Computed values

[PBE+D3(BJ)] NbSnS4 (space group P2/m): lattice constant a = 5.582 Å, lattice constant b = 3.497 Å, lattice constant c = 6.448 Å, density = 4.483 g/cm³, mean distance to the nearest neighbour = 2.492 Å, β of the conventional cell = 90.70 °
[PBE+D3(BJ)] Hg2OI (space group C2/c): lattice constant a = 17.92 Å, lattice constant b = 7.041 Å, lattice constant c = 6.662 Å, density = 8.763 g/cm³, mean distance to the nearest neighbour = 2.384 Å, β of the conventional cell = 101.2 ° [lab value: a = 17.603, b = 6.981, c = 6.701 Å (crystal structure determination, on the paper's own axes)]
[GGA-PBEsol] HgCdSTe (space group R3m), at 2 GPa: lattice constant a = 4.303 Å, lattice constant c = 21.21 Å, density = 6.923 g/cm³, mean distance to the nearest neighbour = 2.583 Å, shortest distance from S to its first shell of neighbours = 2.516 Å, longest distance from S to its first shell of neighbours = 2.563 Å
[GGA-PBEsol] ordered Mg0.6Zn0.4S (space group Immm), uniaxial [010] strain of -1%: lattice constant a = 3.629 Å, lattice constant b = 5.071 Å, lattice constant c = 18.12 Å, density = 3.626 g/cm³, mean distance to the nearest neighbour = 2.523 Å, shortest distance from Mg to its first shell of neighbours = 2.535 Å
[GGA-PBE] zircon-type HfSiO4: lattice constant a = 6.646 Å, lattice constant c = 6.014 Å, density = 6.766 g/cm³, mean distance to the nearest neighbour = 1.722 Å, shortest distance from O to its first shell of neighbours = 1.638 Å, longest distance from O to its first shell of neighbours = 1.638 Å [lab value: a = 6.569, c = 5.967 Å (zircon), density = 6.97 g/cm³ (hafnon (zircon type))]
[GGA-PBEsol] Sn2Ge2SSe3 (space group R-3m): lattice constant a = 4.014 Å, lattice constant c = 39.70 Å, density = 5.861 g/cm³, mean distance to the nearest neighbour = 2.822 Å, shortest distance from Se to its first shell of neighbours = 2.795 Å, longest distance from Se to its first shell of neighbours = 2.946 Å
[PBE+D3(BJ)] Li2N3 (space group C2/m): lattice constant a = 5.209 Å, lattice constant b = 11.64 Å, lattice constant c = 3.298 Å, density = 2.117 g/cm³, mean distance to the nearest neighbour = 1.605 Å, β of the conventional cell = 118.7 °
[r2SCAN meta-GGA] GeSc2Se2Te2 (space group I-4m2): lattice constant a = 5.783 Å, lattice constant c = 10.98 Å, density = 5.208 g/cm³, mean distance to the nearest neighbour = 2.779 Å, shortest distance from Te to its first shell of neighbours = 2.867 Å, longest distance from Te to its first shell of neighbours = 2.894 Å